Calculated properties

Calculations on zinc-blende ZnTe with DFT-PBEsol yield a lattice parameter along the a axis of 6.071 Å, a density of 5.728 g/cm^3, a ⟨d$_{NN}$⟩ of 2.629 Å and a mean Te–neighbor distance (4 nearest neighbors) of 2.629 Å. In the lab, ZnTe (F-43m) shows a = 6.101 Å (powder, X-ray diffraction) and a density of 5.639 g/cm³ (zincblende).